Computed values

compound & symmetry & theory & average volume per atom [A^3/atom] & expt. \\
\hline
Fe$_2$Ni$_6$O$_9$ & R$\bar{3}$ & HSE & 9.6 & - \\
CaN$_2$Zr & R$\bar{3}$m & r²SCAN & 13.3 & - \\
Co$_5$NbTe$_4$ & Cm & r²SCAN & 18.9 & - \\
InS$_2$Tl & R$\bar{3}$m & r²SCAN & 24.2 & volume = 23.39 Å³/atom (diffraction) \\
As$_7$In$_8$RbTe$_2$ & P$\bar{4}$m2 & r²SCAN & 30.6 & - \\
Ga3AsSe3 & Pmm2 & r2SCAN+rVV10 & 24.2 & - \\
CuGaSiTe$_4$ & Pc & r2SCAN+rVV10 & 28.5 & - \\
CsMg$_2$P$_2$Rb & P4/nmm & r²SCAN & 28.0 & - \\
ZnRe3N6 & P63/mcm & r²SCAN & 11.2 & - \\
AcCaCu$_4$ & Immm & r²SCAN & 21.1 & - \\
Co$_3$Fe$_9$Hf$_2$Zr$_4$ & P$\bar{3}$m1 & r²SCAN & 14.6 & - \\
MgO$_7$Sn$_3$ & Cc & HSEsol & 11.3 & - \\
BeMoO$_4$ & I$\bar{4}$ & r2SCAN+rVV10 & 16.9 & - \\
ThHfO4 & P2/c & r2SCAN+rVV10 & 13.4 & - \\
GaInMg$_3$O$_6$ & R3m & r²SCAN & 11.7 & - \\
Au$_7$F$_{48}$HgSb$_7$Tc & P1 & r2SCAN+rVV10 & 14.7 & - \\